Simulation summary

AgTi2TaS6 (space group P-31m) was studied in HSE06, where its calculated band gap equals 0.0 eV.
beta-yttrium fluoride was studied in r2SCAN, where its calculated band gap equals 8.7 eV.
orthorhombic lanthanum dititanate (space group Cmc21) was studied in HSE06, where its calculated band gap equals 4.4 eV. As measured, La2Ti2O7 (monoclinic perovskite, P21) has a band gap of 3.8 eV.
Within r2SCAN, tetragonal AlIr2Mg2 (space group I4/mmm) is found to have a calculated band gap of 0.0 eV.
tetragonal AgYS2 (space group I41md) was studied in HSE06, where its calculated band gap equals 1.9 eV.
orthorhombic lead hafnate (space group Pna21) was studied in HSE06, where its calculated band gap equals 3.9 eV. In experiments on PbHfO3 (perovskite, Pbam), the band gap is 3.4 eV (optical measurement).
Within r2SCAN+rVV10, trigonal Gd2CI2 (space group P-3m1) is found to have a calculated band gap of 0.7 eV.
tetragonal AlMoTi2 (space group P4/mmm) was studied in r2SCAN, where its calculated band gap equals 0.0 eV.